Ba-Ag-Al compound Ba2Ag2Al (space group Immm); r2SCAN+SOC; V/N 31 Å³/atom
Ti-Ru-Rh-Mg compound TiRuRhMg (space group F-43m); revTPSS; V/N 14 Å³/atom
HfW (space group Fd-3m); SCAN+rVV10; V/N 18 Å³/atom
MgPd2As (space group Fm-3m); PET-OMAD-S (machine-learned potential); V/N 15 Å³/atom
CuO (copper monoxide) (space group R3m); PET-OMAD-S (machine-learned potential); V/N 11 Å³/atom; vs lab value: CuO (C2/c): volume 9.85 Å³/atom (diffraction)
ordered Cd0.25Zn0.75O (space group P-4m2), uniaxially strained by -1% along [001]; DFT (PBEsol); V/N 13 Å³/atom
In4Al3P6As (space group R3m); PET-OMAD-S (machine-learned potential); V/N 24 Å³/atom
Cd2Hg3Te5 (space group R3m); Stillinger-Weber (force field); V/N 34 Å³/atom
gallium aluminum antimonide (GaAl5Sb6) (space group Pmm2); PET-OMAD-S (machine-learned potential); V/N 29 Å³/atom
rubidium iron selenide (RbFeSe2) (space group C2/c); DFT (PBEsol); V/N 28 Å³/atom
ZnAg2GeS2Se2 (space group Fmm2); HSE06 hybrid DFT; V/N 23 Å³/atom
Ca-In-Pd compound Ca3InPd4 (space group Im-3m); r2SCAN meta-GGA; V/N 20 Å³/atom
Ni-Cu-In compound Ni2CuIn (space group P4/mmm); OFR2; V/N 13 Å³/atom
MgCa2PAs (space group Cmc21), +2.4% biaxial strain parallel to (010); r2SCAN meta-GGA; V/N 25 Å³/atom
Al2AgCuC2O2Cl8 (space group P1); MACE-MPA-0+D3(BJ) (machine-learned potential); V/N 25 Å³/atom
Hf3ZrCN3 (space group Pmmm); r2SCAN meta-GGA; V/N 12 Å³/atom